Calculated properties

With r²SCAN+rVV10, we obtain for AuSbSe2 [R-3m] an atomic volume of 29.7 Å3/atom.
Calculations on Sc4Mg5 [I4/mmm, no. 139] with r²SCAN yield an atomic volume of 23.6 Å3/atom.
Calculations on C5H5NO3SZn [P2_1/c, no. 14] with r²SCAN+rVV10 yield an atomic volume of 10.5 Å3/atom. In the lab, it shows a volume of 11.53 Å³/atom (273 K, diffraction).
With r²SCAN, we obtain for CrCoAl12 [Amm2, no. 38] an atomic volume of 15.0 Å3/atom.
With r²SCAN, we obtain for ZrPt2Au [I-4m2] an atomic volume of 16.9 Å3/atom.
Calculations on K4CaF6 [R-3c, no. 167] with r²SCAN yield an atomic volume of 17.9 Å3/atom.
With r²SCAN+U, we obtain for RbCr5O8 [C2/m, no. 12] an atomic volume of 11.3 Å3/atom.
With r²SCAN+rVV10, we obtain for AgSe3I [Pmna, no. 53] an atomic volume of 28.5 Å3/atom. When it is measured, the volume is 28.29 Å³/atom (diffraction).